First-principles data

When orthorhombic ordered KMg0.5Cd0.5Br3 (Pmn21) (gap: G0W0, wavelength: 589, thickness: 500) is calculated with an independent-particle absorption spectrum (r2SCAN, shifted to G0W0's gap), the calculated height of the onset of absorption above the band gap is 0.07 eV, the refractive index at 589 nm is 1.76 and the birefringence at 589 nm is 0.005.

When K2FeZrSe4 (P2/m) is calculated with r²SCAN, the formation energy is -1.23 eV/atom.

When tetragonal In5CuTe8 (P-42m) is calculated with HSE, the calculated least direct gap is 1.09 eV. In the lab, In5CuTe8 (alloy, I-42m) shows a band gap of 0.94 eV (UV-vis absorption).

We ran r2SCAN+rVV10 on rhombohedral HoOCl (R-3m) (remark: 4f levels left out) and found that its calculated band gap is 4.84 eV.

We ran r²SCAN on orthorhombic AuK2P (Cmcm) and found that its density is 4.54 g/cm³, its energy above competing phases is -60 meV/atom and its cohesive energy is 2.73 eV/atom.

When tetragonal ZnCu2GeTe4 (I-42m) is calculated with r2SCAN+rVV10, the formation energy is -0.20 eV/atom.

When vacancy-ordered double perovskite TiK2Cl6 is calculated with HSE, the calculated least direct gap is 3.41 eV.

When KLaZrS4 (Pmma) is calculated with the learned potential PET-MAD, at its own relaxed structure and not DFT's, the volume, as a learned potential alone relaxes it is 30.17 Å³ per atom, the formation energy, as a learned potential alone relaxes it is -2.021 eV per atom and the energy above rivals, as a learned potential alone relaxes it is 36 meV per atom.

When BeHPO4·6H2O (P1) is calculated with r2SCAN+rVV10, the magnetic moment is 0.00 μB/atom.

We ran r2SCAN+rVV10 on Li2Pt(OH)6 (C2) and found that its calculated band gap is 3.20 eV.

When Hf4CoP (I422) is calculated with r²SCAN, the calculated band gap is 0.00 eV.

When monoclinic MnCuCsF6 (C2/c) is calculated with r²SCAN, the volume is 15.6 Å³/atom.

We ran r²SCAN on orthorhombic Au4Sc3C (Immm) and found that its volume is 17.7 Å³/atom.

We ran r²SCAN on orthorhombic La2SiN3H (Immm) and found that its shear modulus is 95 GPa and its Young's modulus is 239 GPa.

When K2Mg(CO3)2 (R-3m) is calculated with r²SCAN, the density is 2.80 g/cm³, the energy above competing phases is -12 meV/atom and the cohesive energy is 5.30 eV/atom. Experimentally, K2Mg(CO3)2 (R-3m) has a density of 2.671 g/cm³ (single crystal).

When NaSi2O4(OH) (Pc) is calculated with r²SCAN, the formation energy is -2.52 eV/atom.